compound & symmetry & case & lab value & theory & remark & result \\
\hline
SrZnIn3 & I4mm & - & - & r2SCAN & - & incompressibility 47 GPa \\
Ga$_{2}$Sr$_{2}$O$_{5}$ & Pbca & - & - & r2SCAN & - & crystal density 5.08 g cm⁻³; energy above the lowest-energy combination of other phases -1 meV atom⁻¹; cohesive energy 5.20 eV/atom \\
ordered ScSe$_{0.25}$S$_{0.75}$ & Cmmm & F interstitial (F$_\text{i}$) & - & r2SCAN & - & interstitial fluorine binding energy 2.91 eV; lattice volume expansion due to a single fluorine interstitial 12.6 Å3; total magnetic moment of the cell with one extra F atom relative to the pristine cell 0.00 μB \\
La$_{6}$As$_{5}$Te & C2/m & - & - & r2SCAN+rVV10 & - & net magnetic moment μ 0.00 μB/atom \\
Sc$_{2}$YSi$_{4}$ & Cmcm & - & - & r2SCAN & - & net magnetic moment μ 0.00 μB/atom \\
Ti4ZnN2 & P63/mmc & - & - & r2SCAN & - & volume 12.8 Å^3/atom \\
(010) Be$_{2}$ZnS$_{3}$ surface & Cmc2$_{1}$ & - & - & r2SCAN & - & surface energy 0.58 J m⁻² \\
Pt$_{7}$Fe$_{3}$ & P4/mmm & - & - & r2SCAN & - & crystal density 17.54 g cm⁻³; energy above the lowest-energy combination of other phases 1 meV atom⁻¹; cohesive energy 5.68 eV/atom; total DOS at the Fermi energy 0.61 per eV per atom \\
CdBeGe$_{2}$P$_{4}$ & I-4 & - & - & HSE06 & - & hole Fermi surface complexity factor (HSE06) 1.2; HSE06 hole effective mass along the lightest direction 0.41 mₑ; HSE06 hole effective mass along the heaviest direction 0.45 mₑ; minimum same-k energy spacing between the topmost valence band and the next near the valence band maximum in HSE06 0.06 eV; assured valence-band Fermi surface complexity factor N$_{v}$*K* from HSE06 1.2; assured hole DOS mass m$_{dh}$ calculated with the HSE06 hybrid functional 0.49 mₑ \\
TlZnSm & P6$_{3}$/mmc & - & - & r2SCAN & - & crystal density 9.75 g cm⁻³; energy above the lowest-energy combination of other phases 48 meV atom⁻¹; total DOS at the Fermi energy 0.43 per eV per atom \\
Sn$_{5}$Cu$_{6}$Dy$_{3}$ & Immm & - & - & r2SCAN+rVV10 & - & E$_{form}$ -0.46 eV/atom \\
lithium orthothiophosphate & I-42m & - & - & HSE06+D3 & - & volume 18.2 Å^3/atom \\
(001) BeHg$_{3}$Se$_{4}$ surface & I-42m & - & - & r2SCAN & - & surface energy 0.21 J m⁻² \\
SnBe$_{2}$GeP$_{4}$ & I-4 & - & - & derived from a search for surface states (r2SCAN) & may differ on a face or cut of like energy & semilocal E$_{g}$(surface)/E$_{g}$(bulk) 52 % \\
Zn$_{2}$CdTe$_{3}$ & Cc & - & - & r2SCAN+rVV10 & - & E$_{form}$ -0.52 eV/atom \\
Ti2ZnN & Cmcm & interstitial B & - & r2SCAN & - & interstitial boron binding energy 0.11 eV; lattice volume expansion due to a single boron interstitial 5.0 Å3; total magnetic moment of the cell with one extra B atom relative to the pristine cell 0.00 μB \\
SnZrSrBaO$_{6}$ & P4/nmm & - & - & r2SCAN+rVV10 & - & volume 14.1 Å^3/atom \\
AuLa$_{2}$Si$_{3}$ & Fmmm & - & - & r2SCAN & - & shear elastic modulus 63 GPa; Young's modulus of elasticity 156 GPa \\
Ni$_{2}$SbAsO$_{6}$ & P-1 & - & - & r2SCAN+U+rVV10 & - & incompressibility 130 GPa \\
Cu$_{6}$Pt & R-3 & - & - & r2SCAN & - & volume 12.1 Å^3/atom \\
InSbSe & Pnma & - & - & r2SCAN+rVV10 & - & crystal density 5.92 g cm⁻³; energy above the lowest-energy combination of other phases -20 meV atom⁻¹; cohesive energy 3.17 eV/atom \\
SnInCuS$_{4}$ thiospinel & Imma & - & SnInCuS4 (I-4): band gap 1.4 eV (nanostructure, UV-vis absorption); SnInCuS4 (alloy, Fd-3m): band gap 1.52 eV (UV-vis-NIR spectroscopy) & HSE06 & - & theoretical minimum direct band gap 1.50 eV; theoretical band gap in the presence of spin-orbit coupling 1.31 eV \\
(112) Al$_{8}$Cu$_{4}$Ag$_{3}$TlTe$_{16}$ surface & I-4 & - & - & r2SCAN & - & surface energy 0.27 J m⁻² \\
Ge2SiSe6 & C2/c & - & - & HSE06 & - & theoretical energy gap 2.24 eV \\